Simulation summary

GeSi₅ in P3m1, neutral Si vacancy defect (site 4 of 5), 24-atom cell, Ge-rich
functional: PBEsol
formation energy: 3.14 eV

Cd₃S₂Se(11-20) slab in P3m1, 8.5 Å film
functional: PBE
mean distance to the nearest neighbour: 2.533 Å
distance between the film's outermost nuclei: 7.079 Å
shortest distance between two atoms: 2.492 Å

Ge₄Si₃C(010) slab in Cm, 3.8 Å film
functional: SCAN
remark: doubtful: it includes the strain energy of another functional's geometry
surface energy: 0.76 J/m2

Cu3Au-type VIr₃
functional: rev-vdW-DF2
density of states within about 0.2 eV of the Fermi level: 0.566 states/eV per atom
mean Fermi velocity: 4.652 10⁵ m/s

AlCu2InO4 in P-3m1, (11-20) surface, 6.2 Å film
functional: r2SCAN
calculated band gap: 0.72 eV

hcp Au in P63/mmc, (10-10) surface, 15.1 Å film
functional: r2SCAN
calculated band gap: 0.00 eV
measured: bulk Au (Fm-3m): band gap 0 eV (a metal, no gap)

niobium tungsten sulfide (NbWS₄) in Pm, two-dimensional crystal, 4 layers
functional: LDA
density of states within about 0.2 eV of the Fermi level: 0.480 states/eV per atom

intermetallic Y₂Pd₂Pb in P4/mbm
functional: r2SCAN
remark: doubtful
density of states within about 0.2 eV of the Fermi level: 0.499 states/eV per atom

trinickel silicide in R-3m, Au incorporated on the Ni sublattice, under +1.2% of biaxial strain in the (111) plane, 4.17% Au
functional: PBEsol
density of states within about 0.4 eV of the Fermi level: 0.478 states/eV per atom

indium aluminum arsenide (In₂AlAs₃) in Cm
functional: SevenNet-l3i5 (machine-learned potential)
volume: 27.6 Å³/atom

Nb₂Cr₂CN(110) slab in P4mm, 8.6 Å film
functional: SevenNet-0 (machine-learned potential)
surface energy: 1.96 J/m2

intermetallic Ti₃Pd₅ in P4/mmm
functional: PBE
density of states within about 0.4 eV of the Fermi level: 0.764 states/eV per atom

ordered PbS₀.₈Se₀.₂(100) slab in Immm, 8.6 Å film
functional: AM05
calculated band gap: 1.25 eV

cubic Laves phase HfZn₂
functional: LDA
remark: doubtful: the average over energy may be far from the value at the Fermi level itself, and can even change the other way
density of states within about 0.4 eV of the Fermi level: 0.918 states/eV per atom

ordered GeS₀.₅Se₀.₅ in P2₁/m, two-dimensional crystal, 2 layers
functional: rev-vdW-DF2
ionization potential: 4.88 eV
measured: GeS0.5Se0.5 (alloy, Pnma): ionisation energy 5.6 eV (XPS)

titanium molybdenum silicide (TiMoSi₂) in P-6m2, (010)-oriented surface, 4.4 Å film
functional: PBEsol
calculated band gap: 0.00 eV